Computed values

Calculations on YAg2 (P6/mmm) with DFT-PBEsol yield a ΔEf of -0.28 eV atom⁻¹. In the lab, YAg2 (I4/mmm) shows a formation enthalpy of -79.8 kJ/mol (high-temperature direct synthesis calorimetry).
With DFT-r2SCAN, we obtain for FePI (Pmn2_1) a ΔEf of 0.10 eV atom⁻¹.
With rSCAN, we obtain for PbHgSe2 (R-3m) a ΔEf of -0.37 eV atom⁻¹.
With DFT-PBE, we obtain for BaSrPbSnO6 (P3m1) a ΔEf of -1.76 eV atom⁻¹.
With DFT (LDA), we obtain for MgSnO2 (P4mm) (remark: doubtful: it includes the strain energy of another functional's geometry) a ΔEf of -2.01 eV atom⁻¹.
Calculations on HfWSi (F-43m) with DFT-r2SCAN yield a ΔEf of 0.64 eV atom⁻¹.
With DFT-PBE, we obtain for NbSiC2 (P3m1) (remark: doubtful: it includes the strain energy of another functional's geometry) a ΔEf of 0.11 eV atom⁻¹.
With DFT-r2SCAN, we obtain for Mn6AlGaC2 (Fm-3m) (spins ferromagnetic) (remark: doubtful: it includes the strain energy of another functional's geometry) a ΔEf of -0.12 eV atom⁻¹.
Calculations on SnTaS2Se2 (P3m1) with MACE-MPA-0 (machine-learned potential) (remark: doubtful: it includes the strain energy of another functional's geometry) yield a ΔEf of -0.45 eV atom⁻¹.
Calculations on Cs2NaBiF6 (P4/mmm) with PBE+D4 yield a ΔEf of -2.61 eV atom⁻¹.
With PET-OMat-S (machine-learned potential), we obtain for Nb2CoCu (Pm) a ΔEf of 0.02 eV atom⁻¹.
With RPBE, we obtain for Co4HfTiSi4 (Cmmm) a ΔEf of -0.64 eV atom⁻¹.
Calculations on MgCuO2 (P-6m2) with MACE-MPA-0 (machine-learned potential) yield a ΔEf of -1.68 eV atom⁻¹.
Calculations on TiIr2NiSi4 (Pm) with PW91 (remark: doubtful: it includes the strain energy of another functional's geometry) yield a ΔEf of -0.37 eV atom⁻¹.
With rSCAN, we obtain for GaAs (gallium monoarsenide) (P6_3/mmc) a ΔEf of 0.00 eV atom⁻¹. Experimentally, GaAs (F-43m) has a formation enthalpy of -71 kJ/mol (298 K).
Calculations on Cu2PBr (P3m1) with PBE+D3(BJ) yield a ΔEf of -0.06 eV atom⁻¹.
With DFT-PBE, we obtain for PbSi4C5 (P3m1) a ΔEf of 0.28 eV atom⁻¹.
With PET-MAD-S 1.6 (machine-learned potential), we obtain for LiBa6Sc (P-6m2) a ΔEf of 0.21 eV atom⁻¹.
With MACE-MPA-0 (machine-learned potential), we obtain for MnCo3Pt2Pd2 (Pmmm) a ΔEf of -0.07 eV atom⁻¹.
Calculations on anatase (titanium(IV) oxide) (anatase polymorph as input) with revPBE (remark: doubtful: it includes the strain energy of another functional's geometry) yield a ΔEf of -2.89 eV atom⁻¹. In experiments on it, the formation enthalpy is -224.6 kcal/mol (anatase, 298 K).
With DFT-PBEsol, we obtain for TaNiSi (F-43m) a ΔEf of -0.38 eV atom⁻¹.
Calculations on Ag2ZnSnS4 (I-4) with vdW-DF-cx yield a ΔEf of -0.50 eV atom⁻¹.
Calculations on TaW (Cmmm) with DFT-PBE yield a ΔEf of -0.06 eV atom⁻¹.
With DFT-PBE, we obtain for RuNi3GeSi3 (Pm) a ΔEf of -0.46 eV atom⁻¹.